DFT results

With GGA-PBE, we obtain for a neutral native In interstitial (In_i) in rhombohedral GaInN2 (R3m, rhombohedral) (supercell of 28 atoms) a max. displacement of host atoms of 2.127 Å.
With GGA-PBE, we obtain for orthorhombic AlScYN3 (Imm2, orthorhombic) a lattice parameter a of 3.165 Å, a cell parameter along the b axis of 4.678 Å, a c-axis lattice parameter of 9.520 Å, a D_calc of 4.780 g cm⁻³, a mean nearest-neighbour distance of 2.167 Å and an average distance d_avg from Al to the 6 nearest atoms of 2.206 Å.
With GGA-PBEsol, we obtain for substitutional C (C_Ge) (site 1 of 2) in R8 Ge (1 out of 32) a lattice parameter a of 9.697 Å, a c-axis lattice parameter of 5.859 Å, a mean dopant–neighbour distance over the 4 closest atoms of 2.076 Å and a ΔV_atom/V_atom of -3.358 %.
Calculations on an In substitutional on Si (In_Si) (5-fold site) in tetragonal IrCaSi3 (I4mm, tetragonal) (1 out of 15) with optB88-vdW yield a density of electronic states g(E) within roughly 0.4 eV on either side of the Fermi level of 0.348 states/eV per atom.
Calculations on rhombohedral CdPbTe2 (10-10) (R-3m, rhombohedral) (7.8 Å thick) with GGA-PBE yield a calculated minimum direct band gap of 0.826 eV.
With GGA-PBE, we obtain for the (010) surface of ZrTiSi4 (Amm2) (3.6 Å film) an E_surf of 1.9 J/m2.
Experiment gives GaP (F-43m) a band gap of 2.26 eV (cubic, 300 K). Calculations on GaP with RPBE yield a calculated energy band gap of 1.7 eV.
Calculations on Tl6Al2Ga4S3Se9 (Cm) with MACE-MPA-0 (machine-learned potential) (remark: doubtful: it includes the strain energy of another functional's geometry) yield an enthalpy of mixing ΔH_mix from the P3m1 end members Tl2Ga2SSe3 and Tl2Al2SSe3 of -6.550 meV/atom.
With GGA-PBEsol, we obtain for a 2D sheet of Sn2TiS3Se3 (remark: doubtful) a work function φ of 5.8 eV.
Calculations on tetragonal TiHfC2 (110) (P4/mmm, tetragonal) (11.2 Å thick) with MACE-MPA-0 (machine-learned potential) yield an E_surf of 2.0 J/m2.
When SnCs2I6 (Fm-3m) is measured, the volume is 43.67 Å³/atom (293 K, diffraction). Calculations on cubic SnCs2I6 (Fm-3m, cubic) with MACE-MPA-0 (machine-learned potential) yield a V/N of 48 Å³/atom.
Measurements on Sr2MgWO6 (I4/m) find a band gap of 3.6 eV (powder, diffuse reflectance). Calculations on Sr2MgWO6 (I4/m) with r²SCAN yield a calculated minimum direct band gap of 3.353 eV.
With GGA-PBEsol, we obtain for monoclinic Al5Cu3Ni2 (010) (Cm, monoclinic) (8.0 Å thick) a calculated energy band gap of 0.0 eV.
With GGA-PBE, we obtain for orthorhombic NiZrSi2 (100) (Pmn2_1, orthorhombic) (5.8 Å thick) a work function φ of 4.1 eV.
With PET-OMat-S (machine-learned potential), we obtain for orthorhombic GeSi3 (Cmcm, orthorhombic) a V/N of 21 Å³/atom.
With AM05, we obtain for a neutral native Cl interstitial (Cl_i) in rock-salt RbCl (Fm-3m, cubic) (supercell of 32 atoms) a highest spin moment of any atom of 0.404 μ_B.
Calculations on a Ba substitutional on Sr (Ba_Sr) in hexagonal Be3SrO4 (P-62c, hexagonal) (1 out of 6) with GGA-PBE yield a calculated widest band gap in the vicinity of the Fermi level of 4.139 eV and a calculated E_LUMO − E_HOMO of 4.139 eV.
In experiments on NiSi (Pnma), the volume is 12.15 Å³/atom (diffraction). Calculations on orthorhombic NiSi (Pmmn, orthorhombic) with GGA-PBEsol yield a V/N of 11 Å³/atom.
With HSEsol, we obtain for trigonal Al3PAs2 (11-20) (P3m1, trigonal) (9.9 Å thick) a calculated energy band gap of 1.5 eV.
With GGA-PBE, we obtain for orthorhombic NiPtSi2 (010) (Pmc2_1, orthorhombic) (11.5 Å thick) a density of electronic states g(E) within roughly 0.2 eV on either side of the Fermi level of 0.485 states/eV per atom.
Calculations on Zr6CN5 (Cmmm) with GGA-PBEsol yield a lattice parameter a of 4.562 Å, a cell parameter along the b axis of 13.73 Å, a c-axis lattice parameter of 4.577 Å, a D_calc of 7.294 g cm⁻³, a mean nearest-neighbour distance of 2.275 Å and a smallest interatomic separation of 2.267 Å.
Calculations on the (11-20) surface of CdHgTe2 (R3m) (9.2 Å film) with rVV10 yield a conduction band minimum below the vacuum level of 4.2 eV.
With r2SCAN+rVV10, we obtain for a Sb substitutional on Te (Sb_Te) (next to 2 Cd, 1 Mg and 1 Zn) in orthorhombic ZnCd3Mg2Te6 (C222, orthorhombic) (16.7% Sb doping) a calculated widest band gap in the vicinity of the Fermi level of 1.551 eV and a calculated E_LUMO − E_HOMO of 0.000 eV.
Calculations on the (110) surface of Ti2CN (P4/mmm) (10.6 Å film) with GGA-PBE yield a work function φ of 3.4 eV.